compound & symmetry & case & theory & result & experiment \\
\hline
BeP2O6 & #121 & - & r2SCAN+rVV10 & lowest optical vibration at Γ 112 cm⁻¹; highest vibration at Γ, with the longitudinal shift 1350 cm⁻¹ & - \\
KGeBrCl2 & #11 & - & r2SCAN+rVV10 & formation energy -1.42 eV/atom & - \\
CdHgSbBr & #51 & - & r2SCAN+D4, averaged at 300 K & mean hole mass 0.42 mₑ & - \\
intermetallic TiRhAu2 & #59 & - & r2SCAN meta-GGA & density 14.29 g/cm³; cohesive energy 4.67 eV/atom; states at Fermi level 0.689 per eV per atom & - \\
lanthanum lutetium fluoride (LaLuF6) & #174 & - & r2SCAN meta-GGA & calculated least direct gap 7.22 eV & - \\
tetragonal BiOCl & - & - & r2SCAN+rVV10 & highest vibration at Γ, without the longitudinal shift 487 cm⁻¹; strongest Raman line between 120 and 400 cm⁻¹ 149 cm⁻¹; scattering efficiency of the strongest Raman line between 120 and 400 cm⁻¹ 786.4 10⁻⁹ per cm and steradian; scattering efficiency of all the Raman lines between 120 and 400 cm⁻¹, longitudinal ones aside 1181.7 10⁻⁹ per cm and steradian; share of the strongest Raman line between 120 and 400 cm⁻¹ in the spectrum's area 52 % & - \\
Cu2CdSiSe4 & Pmn21 & - & r2SCAN meta-GGA & density-of-states mass of the electrons 0.12 mₑ; electron mass in the lightest direction 0.12 mₑ; electron mass in the heaviest direction 0.14 mₑ; electrons' distance to the next band at their edge 0.80 eV; density-of-states mass of the holes 1.05 mₑ; hole mass in the lightest direction 0.40 mₑ & - \\
Zr2P3S & P4mm & wavelength: 633, thickness: 10 & r2SCAN+rVV10 & least plasma energy over polarisations 1.11 eV; ratio of the second-greatest to the greatest of the three principal plasma energies 1; reflectance at 633 nm 52 %; plasmonic quality −ε1/ε2 at 633 nm 0.00; lightness L* 78; redness a* -2 & - \\
intermetallic Pd2Sn & #194 & wavelength: 633, thickness: 10 & PBE, for the best-conducting or the mean polarisation & energy of the lowest plasmon for the best-conducting or the mean polarisation 11.70 eV & - \\
I & #139 & NM calculation & r2SCAN+D4 & density 5.38 g/cm³; states at Fermi level 0.479 per eV per atom & I (orthorhombic, Cmce): density = 4.94 g/cm³ (293 K) \\
sodium zinc phosphide (NaZnP) & #129 & - & r2SCAN meta-GGA & density 3.56 g/cm³; energy above competing phases 21 meV/atom; cohesive energy 2.51 eV/atom & - \\
KBrO3 & R3m & - & HSE06 hybrid DFT & calculated band gap 5.20 eV & - \\
AgScS2 & Pnma & - & r2SCAN meta-GGA & volume 20.0 Å³/atom & - \\
cadmium indium sulfide (CdIn2S4) & #82 & - & PET-OMAD, Reuss's bound at 300 K (on a structure that the potential relaxed and DFT didn't) & Reuss bulk modulus at 300 K by a learned potential 28 GPa & CdIn2S4 (Fd-3m): bulk modulus = 78 GPa (powder, high-pressure X-ray diffraction) \\
ZnS2O4 & #15 & - & r2SCAN+rVV10 & density 3.58 g/cm³; energy above competing phases 162 meV/atom; cohesive energy 3.97 eV/atom & - \\
LaIr3Al2 & P6/mmm & - & DFT (PBE) & magnetic moment 0.00 μB/atom & - \\